Computed values

compound & symmetry & system & experiment & functional & mean atomic volume [Å³ per atom] \\
\hline
rhombohedral dichromium triselenide & #148 & +1.2% biaxial strain in the (0001) plane & unstrained Cr2Se3 (R-3): volume 19.49 Å³/atom (diffraction) & DFT (PBE) & 20.8 \\